Computed values

crystal	space group	case	theory	remark	result	experiment
SnSi3C2Ge2	Cm	-	DFT (PBEsol)	-	formation energy from the elements 0.3 eV per atom	-
Al₅GaIn₂N₈	P3m1	-	HSE06@PBE	-	calculated electronic band gap 2.0 eV	-
Ba₂MoO₆Zr	Fm-3m	-2.4% uniaxial deformation along [111]	DFT (PBEsol)	doubtful	largest on-site spin moment 0.392 Bohr magnetons	-
Cd3SeTe2	P3m1	+1% uniaxial strain along [1-100], other dimensions held	PET-MAD-S 1.6 (machine-learned potential)	-	energy difference ΔE with respect to the unstrained lattice 0.572 meV atom⁻¹; stress along the uniaxial loading direction (positive for tension) 0.570 GPa	-
Fe₇Ni	Cmmm	-	MACE-MPA-0 (machine-learned potential)	-	B0 187 GPa	-
BCo₃LaNi	P6/mmm	-	DFT (PBE)	-	largest on-site spin moment 0.650 Bohr magnetons	-
nickel monosilicide (NiSi)	Pmmn	under biaxial strain of +3.6% in the (001) plane	PET-OMAD-S (machine-learned potential)	-	cell volume per atom 12 Å3/atom	unstrained NiSi (Pnma): volume = 12.10 Å³/atom (diffraction)
wurtzite GeSi	P6₃mc	under biaxial strain of +2.4% in the (11-20) plane	DFT (PBEsol)	-	a-axis length 3.975 Å; lattice parameter c 6.617 Å; volumetric mass density 3.759 g/cm3; nearest-neighbor distance averaged over all atoms 2.419 Å; minimum distance from Ge to its nearest neighbors 2.419 Å; longest Ge–neighbour distance in the first coordination sphere 2.465 Å	-